| crystal | symmetry | system | experiment | theory | remark | result |
|---|---|---|---|---|---|---|
| AlB₇P₈ | P-6m2 | - | - | PBE+D3(BJ) | - | ρ 2.254 g/cm^3; avg. NN distance r_NN 1.882 angstrom; unit-cell edge length a 6.590 angstrom; c-axis length 6.863 angstrom; P-site bond distance averaged over the first neighbor shell 1.876 angstrom |
| CuCo₇Ta₄ | C2/m | under biaxial strain of +1% in the (100) plane | - | PBEsol | - | longest center-to-vertex distance in the Cu coordination polyhedron 2.361 angstrom; strain component in the direction normal to (100) -0.691 % |
| NbTaK₂O₆ | Fm-3m | - | - | PBE | - | formation energy from the elements -2.59 eV atom⁻¹ |
| WMoSe4 | P-6m2 | +2% biaxial strain in the (0001) plane, other dimensions held | - | rev-vdW-DF2 | - | conduction-band effective mass 0.75 mₑ |
| VWNbSi₆ | I4mm | - | - | PET-OMat-S (machine-learned potential) | - | isotropic shear modulus μ (Hill approximation) 127.6 GPa; Hill Young's modulus E_H 309.0 GPa; elastic stiffness c11 268.4 GPa; elastic stiffness c12 153.6 GPa; elastic stiffness c13 98.37 GPa; elastic stiffness c33 369.2 GPa |
| trigonal Te | P3121 | - | band gap 0.34 eV (crystalline Te) | r²SCAN | - | calculated energy gap 0.51 eV |
| alpha-magnesium | - | - | bulk modulus 35.4 GPa (isothermal) | PBE | - | K_0 37 GPa |
| ZnFe₆Si | P2/m | - | - | WC | - | net magnetization 1.64 Bohr magnetons per atom |
| IrRu | P4/mmm | [001]–[110] shear strain: +1.5% | - | revPBE | without LO-TO splitting | highest-frequency Γ mode without LO–TO splitting 166 1/cm |
| B1 scandium monosulfide | - | +2% (001) biaxial strain, out-of-plane dimension fixed | - | PBEsol | - | lowest zone-center optical phonon frequency (negative if imaginary) 285.7 1/cm |
| Ni₄FeMn₃ | P4/mmm | under biaxial strain of +1% in the (001) plane | - | PBEsol | - | volume per atom 11.6 Å^3/atom |
| NiCd₃S₄ | Amm2 | - | - | PET-OMat-S (machine-learned potential) | without LO-TO splitting | highest-frequency Γ mode without LO–TO splitting 296 1/cm |
| Mn₃GaN (manganese gallium nitride) | P4/mmm | under biaxial strain of -3% in the (001) plane | unstrained Mn3GaN (Pm-3m): volume 11.85 Å³/atom (diffraction) | MACE-MPA-0 (machine-learned potential) | not the ground state | volume per atom 10.6 Å^3/atom |
| TiHf₂GeO₈ | P2 | - | - | PBEsol | doubtful | conduction-band effective mass 1.13 mₑ |
| In₄P₂AsSb | R3m | - | - | PBE | - | formation energy from the elements -0.17 eV atom⁻¹ |
| TiNb₃O₈ | Cmmm | - | - | MACE-MPA-0 (machine-learned potential) | - | K_0 229 GPa |